DFT results

compound, symmetry, measured, theory, ΔHf [eV/atom]
monoclinic Cs₂PoSeS, "C2/m, monoclinic", -, DFT (r2SCAN), -1.01
hexagonal BaAuGe, "P6₃/mmc, hexagonal", -, r²SCAN+rVV10, -0.71
orthorhombic CaPtN, "Pmmm, orthorhombic", -, r²SCAN+rVV10, -0.84
orthorhombic PbSn₄SiO₄(PO₄)₂, "Iba2, orthorhombic", -, r²SCAN+rVV10, -2.07
WTc3AlB4, Imm2, -, DFT (r2SCAN), -0.42
orthorhombic KTaOF₄, "Immm, orthorhombic", -, DFT (r2SCAN), -3.40
wurtzite indium phosphide, -, "InP (F-43m): formation enthalpy = -75 kJ/mol (298 K, thermochemical tables)", r²SCAN+rVV10, -0.35
orthorhombic K₂PtS₂, "Immm, orthorhombic", -, DFT (r2SCAN), -1.12
ZrPdBi, F-43m, -, DFT (r2SCAN), -0.48
tetragonal Na₂Pd, "I4/mcm, tetragonal", -, DFT (r2SCAN), -0.08
hexagonal Ti₃IrC₂, "P6₃/mmc, hexagonal", -, DFT (r2SCAN), -0.90
monoclinic potassium cyanamide, "C2/m, monoclinic", -, HSE06+D3, -0.58
hexagonal LiY₃SiS₇, "P6₃, hexagonal", -, r²SCAN+rVV10, -1.95
MoSi2O7, C2, -, DFT (r2SCAN), -2.58
cubic ScNi₂In, "Fm3̄m, cubic", -, DFT-PBEsol, -0.48
tetragonal Ta₉O₂₁(PO₄), "P4/n, tetragonal", -, DFT (r2SCAN), -3.04
LaYCd4, Pmmm, -, DFT (r2SCAN), -0.40
BiWO3, Pm-3m, -, DFT (r2SCAN), -1.23
K4B10O15(OH)4, C2/c, -, DFT (r2SCAN), -2.35
trigonal cadmium metaarsenate, "P3̄1m, trigonal", -, DFT (r2SCAN), -1.41
Na2Ir(HF2)F4, C2/m, -, DFT (r2SCAN), -2.13
orthorhombic ZrNiP, "Pnma, orthorhombic", -, DFT (r2SCAN), -1.19
tetragonal TiNbH₄, "P4/mmm, tetragonal", -, DFT (r2SCAN), -0.41
NaCl-type zinc selenide, -, "ZnSe (stilleite, F-43m): formation enthalpy = -163 kJ/mol", r²SCAN+rVV10, -0.54